formula, symmetry, case, theory, result, measured
SrTi2SnS6, P4/mmm, at 6 GPa, DFT-PBEsol, a 4.600 Å; unit-cell edge length c 9.204 Å; mass density 4.216 g/cm3; average nearest-neighbor distance 2.488 Å; smallest first-neighbour distance of tin 3.220 Å; d_max from Sn to its first coordination shell 3.252 Å, -
Sc3InAlN5, Cm, -, DFT-PBEsol, conduction-band effective mass 0.44 m0, -
ordered Cd0.5Zn0.5Se, R3m, +2% biaxial strain in the (0001) plane, HSE06@PBE, computed energy band gap 1.58 eV, "unstrained Cd0.5Zn0.5Se (alloy, F-43m): band gap 2.1 eV (experimental value quoted from Adachi's 2009 compilation)"
ordered Ge1.5Si1.5N4, R3, -, PET-OMat-S+D3(BJ) (machine-learned potential), ΔHf -0.67 eV per atom, -